When a neutral nitrogen vacancy in wurtzite aluminium nitride (simulation box of 48 atoms) is calculated with DFT-PBEsol, the net spin magnetization integrated over the cell is 0.999 μB and the highest spin magnetic moment among all atomic sites is 0.086 μB.

When a neutral native aluminum interstitial in GaAlP2 (space group Pmn21) (supercell size: 32 atoms, reference: pure elements) is calculated with PET-OMat-S (machine-learned potential), the E_f is 3.3 eV.

We ran PBE+D3(BJ) on the (11-20) CaAgAs surface (space group P63/mmc) (4.4 Å thick film) and found that its calculated minimum direct band gap is 0.667 eV.

When V3As2Se3 (space group P31m) is calculated with DFT-PBEsol, the density of states within about 0.4 eV of the Fermi energy is 0.782 states/eV per atom, the spin polarisation near the Fermi level is 36.30 % and the highest spin magnetic moment among all atomic sites is 0.951 μB.

When Hg substituting for Ga (site 2 of 2) in Ga3AlAs4 (space group P-4m2) (under +1% of biaxial strain in the (001) plane, 1 in 12) is calculated with PBE+D3(BJ) (remark: doubtful: it includes the strain energy of another functional's geometry), the energy of substitution is 1.5 eV.

When a neutral zirconium vacancy in Co2ZrSi2 (space group Fmmm) (-1% biaxial epitaxial strain on (110) (ordered-phase indexing), 25-atom simulation cell, elemental phases as reference) is calculated with PET-OMat-S (machine-learned potential), the E_f is 4.0 eV.

When the (110) cubic boron monoarsenide surface (space group F-43m) (8.5 Å thick film) is calculated with PET-OMAD-S (machine-learned potential), the surface energy is 1.6 J/m2.

When Rb2NaScF6 (space group Fm-3m) is calculated with SevenNet-l3i5+D3(BJ) (machine-learned potential), the volume per atom is 16 Å^3/atom.

We ran DFT-PBEsol on a (0001) slab of La3Y (approximately 9 Å thick) and found that its density of states within about 0.2 eV of the Fermi energy is 2.495 states/eV per atom.

We ran GFN1-xTB (tight binding) on a neutral sulfur vacancy (site 3 of 3) in Nb2S3Se (space group P3m1) (simulation box of 24 atoms) and found that its density of states within about 0.4 eV of the Fermi energy is 0.931 states/eV per atom.

When SnSi2Ge3 (space group I-4m2) is calculated with PET-OMat-S (machine-learned potential), the volume per atom is 24 Å^3/atom.

When the (11-20) CdZnSSe surface (space group R3m) (10.0 Å thick film) is calculated with DFT-PBEsol, the CBM depth below vacuum is 4.1 eV.

When the (001) VW2 surface (space group Fmmm) (6.5 Å thick film) is calculated with DFT-PBEsol, the surface energy is 3.4 J/m2.

When a carbon substitutional on nitrogen (site 2 of 3) in Ga4Al2N3P3 (space group Cm) (16.7% C doping) is calculated with DFT-PBEsol, the length of lattice vector a is 13.05 Å, the unit-cell edge length b is 3.417 Å, the unit-cell parameter c is 8.474 Å, the average of the 4 shortest interatomic distances from the doping site is 2.015 Å and the per-atom volume change ΔV/V_0 is -0.014 %.

When the (110) Rb2KScH6 surface (space group Fm-3m) (13.0 Å thick film) is calculated with HSE03, the calculated energy band gap is 3.7 eV.

We ran DFT-PBE on a neutral zirconium vacancy in Ti3ZrO8 (space group Pmm2) (supercell size: 48 atoms, reference: pure elements) (remark: doubtful: it includes the strain energy of another functional's geometry) and found that its E_f is 13.2 eV.

When Cs6ZnSe4 (space group P63mc) is calculated with rSCAN (remark: doubtful: it includes the strain energy of another functional's geometry), the E_form is -1.2 eV atom⁻¹.

We ran HSE06@PBE on a neutral O vacancy (site 1 of 6) in MgZn5O6 (space group P3m1) (36-atom cell) and found that its calculated width of the largest electronic gap close to E_F is 2.054 eV and its calculated occupied-unoccupied gap is 2.054 eV.

When gamma titanium monoaluminide is calculated with DFT-PBEsol (remark: doubtful: it includes the strain energy of another functional's geometry), the E_form is -0.4 eV atom⁻¹. Measurements on it find a formation enthalpy of -72.7 kJ/mol.

When a 2D form of HfSSe (space group C2/m) (1L) is calculated with r²SCAN+rVV10 (remark: doubtful: the k-points may have missed a band edge, or a crossing of bands), the m_e* is 0.41 mₑ.

We ran DFT-HSE06 on SrCaSn (space group Pnma) and found that its calculated energy band gap is 0.6 eV.

We ran DFT-r2SCAN on Zr4NiPd3Sn4 (space group P-43m) and found that its directional harmonic mean hole mass ⟨1/m_h*⟩⁻¹ is 0.509 mₑ, its Hill shear modulus is 65.78 GPa, its VRH-averaged elastic modulus E is 168.8 GPa, its highest Γ-point phonon frequency of the simulation cell is 216.7 cm-1, its energy of mixing ΔE_mix (reference states: ZrNiSn and ZrPdSn, both in space group F-43m) is 6.915 meV/atom and its Poisson's ratio (Voigt–Reuss–Hill average) is 0.283.

We ran PBE+D3(BJ) on a (001) film of KI (about 10 Å thick, with Cs for the outermost K) and found that its ionisation energy is 4.5 eV.

When the (111) vacancy-ordered double perovskite cesium hexaiodozirconate surface (20.0 Å thick film) is calculated with WC (remark: doubtful: it includes the strain energy of another functional's geometry), the surface energy is 0.0 J/m2.

When the (100) surface of LaCu2Si2 (space group I4/mmm) (6.2 Å film) is calculated with DFT-PBE, the density of states within about 0.2 eV of the Fermi energy is 0.534 states/eV per atom.

We ran PBE+D3(BJ) on a 2D form of Bi2Sb4Te9 (space group C2/m) (thickness of 2 layers) and found that its CBM depth below vacuum is 4.3 eV.

We ran DFT (LDA) on the (10-10) α-quartz silicon(IV) oxide surface (5.7 Å thick film) and found that its CBM depth below vacuum is 4.9 eV. Experiment gives SiO2 (phase not stated) an electron affinity of 0.9 eV.

When the (001) Sr2CuO4 surface (space group I4/mmm) (12.1 Å thick film) is calculated with DFT (LDA), the workfunction is 4.1 eV.

We ran DFT-PBEsol on a neutral silicon vacancy in SrSiN2 (space group P21/c) (supercell size: 32 atoms, reference: pure elements) and found that its E_f is 10.1 eV.

When the (010) NbWMo2 surface (space group Cmmm) (6.7 Å thick film) is calculated with DFT-PBEsol, the density of states within about 0.2 eV of the Fermi energy is 0.990 states/eV per atom.

When the (10-10) ZrV2N3 surface (space group P-3m1) (5.2 Å thick film) is calculated with MACE-MPA-0 (machine-learned potential), the surface energy is 1.7 J/m2.

When Al3BN4 (space group P-6m2) is calculated with PET-MAD-S 1.6 (machine-learned potential) (remark: doubtful: it includes the strain energy of another functional's geometry), the energy of mixing ΔE_mix (reference states: BN and AlN, both in space group P-6m2) is 457.5 meV/atom.